Computed values

crystal  space group  theory  result  observed
NiPt2O6  P-31m  r2SCAN+U  resistivity times mean free path along worst axis 63.4 ×10⁻¹⁶ Ω m²; spin polarisation of current -100 %  -
Pd7Cu4Ga intermetallic  P-3m1, #164  DFT-r2SCAN  colour CIELAB (L*) 82; colour CIELAB (a*) 1; colour CIELAB (b*) 6; colour CIELAB (C*) 6  -
CrMnBeAl intermetallic  F-43m, #216  DFT-r2SCAN  volume 12 Å³/atom  -
zinc manganese fluoride ZnMnF5  P2_1/c, #14  r2SCAN+U  distance to the next valence band of its spin 0.00 eV  -
silver zinc fluoride Ag2ZnF5  Cc, #9  DFT-r2SCAN  magnetisation 0.11 T  -
scandium selenide Sc2Se  P-3m1, #164  DFT-r2SCAN  largest spin moment within a sphere 0.33 μB  -
Ba3OS2  C2/c, #15  r2SCAN+rVV10  hole mass (along b) 3.4 m_e; hole mass (at 8° from the normal to the ab plane) 4.5 m_e; hole mass (at 8° from a) 6.8 m_e  -
francium osmium oxide FrOs2O6  Fd-3m, #227  DFT-r2SCAN  states at the Fermi level 0.27 per eV per atom  -
barium tin phosphide Ba3SnP4  Pnma, #62  r2SCAN+rVV10  electrons per atom (filled shells, Ba 5p) 6.0; band centre from the valence band top (filled shells, Ba 5p) -13.09 eV; electrons per atom (filled shells, Sn 5s) 1.3; band centre from the valence band top (filled shells, Sn 5s) -7.99 eV; electrons per atom (filled shells, Sn 5p) 2.4; electrons per atom (filled shells, P 3p) 4.3  -
Ca2AuZn3Ge4  P-4m2  DFT-r2SCAN  density 6.54 g/cm³  -
RaCuCmS3  Cmcm, #63  r2SCAN+rVV10  net moment 0.00 μB per formula unit  -
Nb2V3Fe intermetallic  R-3m, #166  DFT-r2SCAN  magnetic moment 0.0 μB/atom  -
cesium lithium silver fluoride Cs2LiAg3F12  R-3, #148  r2SCAN shifted to the HSE06 gap  refractive index at long wavelengths 1.69; electronic permittivity 2.84; refractive index at 589 nm 1.73; birefringence at long wavelengths 0.140; birefringence at 589 nm 0.158; Abbe number 20  -
vanadium oxide V2O3  P1, #1  DFT-HSE06  calculated band gap 2.5 eV  V2O3 (C2/c): band gap = 0.6 eV (at an unstated temperature)
Y2GeO4(CO3)  P-1, #2  DFT-r2SCAN  hole mass (at 14° from [111]) 4.3 m_e; hole mass (at 11° from [1−10]) 13 m_e; hole mass (at 11° from c) 37 m_e  -
CaIr(BO3)2  R-3, #148  DFT-r2SCAN  Neel temperature 5.3 K; mean field temperature 13 K; Curie Weiss temperature -28 K; magnon bandwidth 13 meV; fastest magnon speed 6.4 km/s; slowest magnon speed 1.9 km/s  -